Simulation summary

| crystal | symmetry | system | functional | volume [Å³ per atom] | lab value |
|---|---|---|---|---|---|
| tetragonal Mn2Sb | P4/nmm | -0.8% biaxial strain in the (001) plane | PBE | 16.4 | unstrained Mn2Sb (P4/nmm): volume 18.17 Å³/atom (diffraction) |
| aluminum scandium nitride AlSc2N3 | I4/mmm | - | PET-MAD-S 1.6 (machine-learned potential) | 10.4 | - |
| bismuth ruthenium oxide BiRuO3 | R3c | +0.8% biaxial strain in the (0001) plane | LDA | 11.7 | - |
| ReRh | P4/mmm | +2% uniaxial strain along [110] | vdW-DF-C09 | 14.1 | - |
| Ta3NbSe16I2 | F222 | - | PBEsol | 25.8 | - |
| hafnium zirconium niobium silicide HfZrNb2Si4 | Pmmm | - | PET-OMat-S (machine-learned potential) | 17.0 | - |
| SnGe3Te4 | R3m | - | optB88-vdW | 31.4 | - |
| Ge5C3 | Pm | at 3 GPa | r2SCAN | 13.5 | - |
| magnesium cadmium zinc selenide Mg2CdZn2Se5 | Imm2 | - | PBEsol | 24.9 | - |
| Mg4TeSe3 | R3m | -2% biaxial strain in the (0001) plane | RPBE | 28.8 | - |
| TaSbMo2O11 | R3m | - | PBE+D3(BJ) | 15.5 | - |
| cubic CsHgCl3 | Pm-3m | -0.75% uniaxial strain along [110] | MACE-MPA-0 (machine-learned potential) | 31.5 | unstrained CsHgCl3 (Pm-3m): volume 32.20 Å³/atom (diffraction) |